First-principles data

PBEsol gives nitratine (NaNO3) in R-3c (at 4 GPa) an average electron effective mass of 2.58 mₑ.

PBE predicts that PbRuO3 in Pm-3m has a net magnetization of 0.3 μ_B/atom.

Stillinger-Weber (force field) predicts that a 2D form of molybdenum sulfide (MoS₂) has an average two-dimensional elastic modulus E2D of 97.71 N/m.

r2SCAN+D3(BJ)-ATM predicts that ordered Sc₀.₅Al₀.₅N in No. 166 has a calculated band gap Eg of 1.2 eV.

PBEsol gives lanthanum gallium aluminum arsenide (La₂GaAl₂As) in No. 44 (+2.4% isotropic strain within the (001) plane) an atomic volume of 24 Å³/atom.

GW (G0W0@PBE) gives GaAlN2 in P3m1 a calculated band gap Eg of 3.8 eV.

r2SCAN predicts that ordered NiHf₀.₅Ti₀.₅O₃ in No. 146 (-0.8% isotropic strain within the (0001) plane) has a calculated band gap Eg of 2.3 eV.

PBEsol predicts that intermetallic MnAl in No. 221 has a mass density of 5.496 g/cc, an average distance from each atom to its closest neighbor of 2.524 Å, a lattice constant a of 2.914 Å and an avg. NN distance at the Al site (8 neighbors) of 2.524 Å. In the lab, it shows a = 2.98 Å (CsCl type). In the lab, MnAl (τ (L1_0), P4/mmm) shows a density of 5.2 g/cm³.

r2SCAN gives palladium silicide (Pd₂Si) in No. 225 (remark: without LO-TO splitting) a highest-frequency Γ mode without LO–TO splitting of 318 cm-1.

LDA gives a sheet of Hf3S4Se2 a directional harmonic mean hole mass ⟨1/mh*⟩⁻¹ of 0.205 mₑ.

r2SCAN gives tetragonal LaC₂ (remark: without LO-TO splitting) a highest-frequency Γ mode without LO–TO splitting of 1690 cm-1.

PBEsol predicts that LiCaGa2 in F-43m (on the lattice of LiCaPb2) has an average distance from each atom to its closest neighbor of 3.296 Å and an avg. NN distance at the Ga site (8 neighbors) of 3.296 Å.

optB88-vdW gives cubic SrTiO₃ an average electron effective mass of 0.58 mₑ. Measurements on SrTiO3 (Pm-3m) find an electron mass of 1.8 mₑ (roughly, a density-of-states mass, at light doping, below 9 K, from the electronic specific heat, on Nb-doped single crystals).

PBEsol gives ordered Hf₀.₅Zr₀.₅ in No. 166 a lattice constant a of 3.140 Å, a cell length c of 15.37 Å, a mass density of 10.24 g/cc, an average distance from each atom to its closest neighbor of 3.138 Å and a shortest interatomic distance involving Zr of 3.138 Å.

PBEsol+U predicts that ordered SrHf₀.₅Ti₀.₅O₃ in No. 38 (relaxed from the Cm phase) (remark: doubtful: it includes the strain energy of another functional's geometry) has a total energy with respect to the Amm2 structure of -0.03 meV/atom.

r2SCAN gives orthorhombic Ti₃Sn (under uniaxial strain of +1% in the [010] direction) a density of states within about 0.2 eV of the Fermi energy of 0.851 states/eV per atom, a strain energy per atom of 0.580 meV/atom and a longitudinal stress in uniaxial tension (+) or compression (−) of 1.443 GPa.